Simulation summary

[DFT-PBE] orthorhombic PbSSeSn (Pmm2, No. 25): volume per atom = 27.7 Å3/atom
[r²SCAN+rVV10] CsCl-type AgGd: volume per atom = 23.9 Å3/atom [experimental value: volume = 24.51 Å³/atom (diffraction)]
[DFT-r2SCAN] alpha-MgH2 (P42/mnm): volume per atom = 10.0 Å3/atom [experimental value: volume = 10.27 Å³/atom (diffraction)]
[DFT-PBEsol] rhombohedral LiSbSe₂ (R3̄m, No. 166): volume per atom = 22.4 Å3/atom